{"compound": "InAl5As2Sb4", "space_group": "P3m1", "system": "on the lattice of InGa5As2Sb4", "method": "r2SCAN", "mean nearest-neighbour distance [Å]": 2.571, "mean Al-site bond distance (CN = 4) [Å]": 2.615}
{"compound": "orthorhombic AgAlF5K", "space_group": "Pmmm, No. 47", "system": "+2.25% shear strain between [001] and [100]", "method": "PBE", "average electron effective mass [m_e]": 0.66}
{"compound": "trigonal PdPtSe2Te2", "space_group": "P3m1, No. 156", "system": "+3% uniaxial strain along [11-20], other dimensions held", "method": "PET-MAD-S 1.6 (machine-learned potential)", "energy relative to the unstrained structure [meV per atom]": 7.845, "uniaxial stress (tension positive) [GPa]": 3.554}
{"compound": "monoclinic ordered Ga0.5Al0.5N", "space_group": "Cm, No. 8", "method": "PBE+D3(BJ)", "computed bandgap [eV]": 2.70}
{"compound": "tetragonal CePd2Si2", "space_group": "I4/mmm, No. 139", "system": "-2.4% biaxial strain in the (001) plane", "method": "PBEsol", "lattice parameter along the a axis [Å]": 4.033, "c lattice constant [Å]": 10.24, "crystallographic density Dx [g/cm³]": 8.153, "mean nearest-neighbour distance [Å]": 2.531, "min. Si–1NN distance [Å]": 2.335, "largest Si–ligand distance in the first coordination shell [Å]": 2.451, "measured": "unstrained CePd2Si2 (I4/mmm): a = 4.239, c = 9.889 Å (293 K, neutron powder diffraction)"}
{"compound": "rhombohedral potassium arsenite (KAsO2)", "space_group": "R-3m, No. 166", "method": "rev-vdW-DF2", "mean atomic volume [Å^3/atom]": 14.4, "measured": "KAsO2 (Pbcm): volume 18.03 Å³/atom (diffraction)"}
{"compound": "GeSc2Se2Te2", "space_group": "I-4m2", "system": "+1% biaxial strain in the (001) plane", "method": "PBE", "average electron effective mass [m_e]": 0.50}
{"compound": "monoclinic ordered Mg0.5Zn0.5SiN2", "space_group": "Pc, No. 7", "method": "PBEsol", "hole conductivity effective mass (directional harmonic mean) [m_e]": 1.138}
{"compound": "BaCa2Sb2", "space_group": "Cmc21", "method": "SCAN", "computed bandgap [eV]": 0.42}
{"compound": "monoclinic Al2As2Sc2TaV", "space_group": "Pm, No. 6", "system": "at 3 GPa", "method": "PBEsol", "near-Fermi-level density of states (DOS, window half-width ≈ 0.2 eV) [states/eV per atom]": 0.344}
{"compound": "orthorhombic NbO4Ti", "space_group": "Pmn21, No. 31", "method": "LAK", "remark": "doubtful: it includes the strain energy of another functional's geometry", "E_form [eV/atom]": -3.14}
{"compound": "diamond-cubic Ge", "space_group": "Fd-3m", "method": "GFN1-xTB (tight binding)", "bulk modulus [GPa]": 69, "measured": "bulk modulus 77.2 GPa"}